Computed values

Ba2 Co1 N1 Pt1 in P4/mmm, No. 123, on the lattice of Ca2CoPtN / revTPSS / density of electronic states g(E) within roughly 0.2 eV on either side of the Fermi level: 0.325 states/eV per atom
Co4AuGa5 in P4/mmm / LAK / calculated VBM–CBM gap: 0.00 eV
C₅₂H₆₂Si₂ in P1̄, No. 2, at 1.5 GPa / rVV10 (remark: doubtful: the cell isn't fully relaxed) / average volume per atom: 8.3 Å³/atom [expt.: C52H62Si2 (P-1) at ambient pressure: volume 9.86 Å³/atom (296 K, diffraction)]
S1 Ti1 in P6̄m2, No. 187, +0.8% biaxial strain in the (11-20) plane / HSE06 / density of electronic states g(E) within roughly 0.2 eV on either side of the Fermi level: 0.097 states/eV per atom